{"formula": "w-BN", "case": "+1% biaxial strain in the (11-20) plane", "xc": "TPSS", "calculated smallest direct gap [eV]": 8.480, "lab value": "BN (hexagonal (h-BN), P63/mmc): smallest direct gap 6.45 eV (film, doped, 300 K, photocurrent excitation spectroscopy)"}